Computed values

Compound; Space group; Case; Functional; Remark; Result; measured
Sn; -; (110) film, ~8 Å thick, outermost Sn replaced by Ge; BLYP; -; work function 3.7 eV; -
MnNbPd14; P4/mmm; substitutional In on the Pd site (site 1 of 5), 1/28 substitution; SevenNet-l3i5 (machine-learned potential); -; ΔE_sub -1.7 eV; -
C4MoTi6V; R3m; -; DFT (r2SCAN); -; "length of lattice vector a 6.001 Å; length of lattice vector c 14.69 Å"; -
Ba3S5SnSr; Cm; -; DFT (PBEsol); doubtful; electron band mass 0.45 m0; -
Cs2O4Os; I-42m; -; hybrid DFT (HSE06); -; heat of formation -1.3 eV atom⁻¹; -
Cl6MnTlV(11-20) surface; P312; thickness t = 9.5 Å; DFT (r2SCAN); -; "mean nearest-neighbour distance 2.417 Å; film thickness (nucleus to nucleus) 9.484 Å; shortest nearest-neighbor distance 2.225 Å"; -
Cd3Se2Te(0 1 0) surface; Imm2; thickness t = 13.2 Å; DFT (r2SCAN); -; IP 5.6 eV; -
Ag2Al4Cu(1 1 0) surface; Imm2; thickness t = 11.3 Å; BEEF-vdW; doubtful: it includes the strain energy of another functional's geometry; surface energy γ 0.7 J/m²; -
YbFeGe; C2/m; -; DFT (PBEsol); -; atomic volume 17 Å³ per atom; volume = 18.36 Å³/atom (diffraction)
InPd3(1 0 0) surface; Pmmn; thickness t = 9.2 Å; hybrid DFT (HSE06); -; work function 4.7 eV; -
Y2PdGe; Amm2; (010) surface, 3.9 Å film; DFT (PBEsol); doubtful: the gap is so narrow that the bands may be crossed or inverted; calculated minimum vertical band gap 0.318 eV; -
SrPt2GaGe; P4/nmm; neutral Ga interstitial, 30-atom cell; r2SCAN+SOC; -; density of states within about 0.4 eV of the Fermi energy 0.431 states/eV per atom; -
NaLa2NbO6; R3; neutral La vacancy (site 2 of 2), 30-atom cell; hybrid DFT (HSE06); -; "calculated largest energy gap near the Fermi level 2.262 eV; calculated E_gap (HOMO-LUMO) 1.610 eV; net μ_spin per cell 3 μ_B; maximum spin magnetic moment on a single atom 0.820 μ_B"; -
AuCs2CuI6; I4/mmm; -; vdW-DF2; -; electron band mass 0.72 m0; -
Mg3SSe2(0 1 0) surface; Cc; thickness t = 6.2 Å; hybrid DFT (HSE06); -; CBM depth below vacuum 2.8 eV; -
B8As3P5; Cm; -; MS1; -; heat of formation -0.4 eV atom⁻¹; -
InN6Sc2Y3; P4mm; neutral antisite Sc on the Y sublattice (site 1 of 3), 48-site supercell; hybrid DFT (HSE06); -; "calculated largest energy gap near the Fermi level 1.256 eV; calculated E_gap (HOMO-LUMO) 1.256 eV"; -
rock-salt BrK(0 0 1) surface; Fm-3m; thickness t = 19.7 Å; PBEsol+D3(BJ); -; CBM depth below vacuum 1.0 eV; BrK (Fm-3m): electron affinity = 0.9 eV (published photoelectric threshold minus luminescence-excitation gap)
Hf2Zr2O; P4/mmm; -; BEEF-vdW; -; density of states within about 0.4 eV of the Fermi energy 0.817 states/eV per atom; -
BrCaI2Rb(0 1 0) surface; P21/m; thickness t = 9.2 Å; DFT (PBEsol); -; calculated bandgap energy 3.6 eV; -
Hf3Ir12Sc; P4/mmm; neutral Ir vacancy (site 1 of 5), 32-site supercell; DFT (r2SCAN); -; density of states within about 0.4 eV of the Fermi energy 0.779 states/eV per atom; -
S4ScY4(1 0 1) surface; I4/m; thickness t = 9.1 Å; DFT (r2SCAN); -; "mean nearest-neighbour distance 2.634 Å; film thickness (nucleus to nucleus) 7.878 Å; shortest nearest-neighbor distance 2.588 Å"; -
Ga2SSeTe; Cc; -; MACE-MPA-0+D3(BJ) (machine-learned potential); -; heat of formation -0.5 eV atom⁻¹; -
AuIn2Pd8(1 0 0) surface; C2/m; thickness t = 13.4 Å; HISS; -; work function 4.4 eV; -
β-BiCsS2; -; neutral Cs vacancy, vs. pure elements, 32 atoms/cell; r2SCAN+D4; -; E_form 4.0 eV; -
LaYP2; P4/mmm; Ba substituting for Y, 1 in 8; hybrid DFT (HSE06); -; ΔE_sub 2.3 eV; -
TiAu2; I4/mmm; Mn substituting for Ti, 1 in 9; MACE-MPA-0 (machine-learned potential); -; ΔE_sub 0.9 eV; -
FeGaInO4; Imma; neutral antisite Ga on the Fe sublattice, 28-site supercell; DFT (r2SCAN); -; "density of states within about 0.4 eV of the Fermi energy 0.140 states/eV per atom; spin polarization near the Fermi level -71.18 %; net μ_spin per cell 11.79 μ_B; maximum spin magnetic moment on a single atom 3.531 μ_B"; -
Mo3Ta4W2; P-3m1; -; DFT (r2SCAN); -; density of states within about 0.2 eV of the Fermi energy 0.575 states/eV per atom; -
In4P4SZn; R3m; -; PET-OMAD-S (machine-learned potential); -; heat of formation -0.3 eV atom⁻¹; -
In5Sr; Cmmm; -; DFT (PBEsol); -; softest optical mode frequency at q = 0 (negative if unstable) 35.15 cm^-1; -
Mn4Pd5Ag; P4/mmm; -; hybrid DFT (HSE06); not the ground state; "density of states within about 0.4 eV of the Fermi energy 0.281 states/eV per atom; spin polarization near the Fermi level -19.58 %; maximum spin magnetic moment on a single atom 4.471 μ_B"; -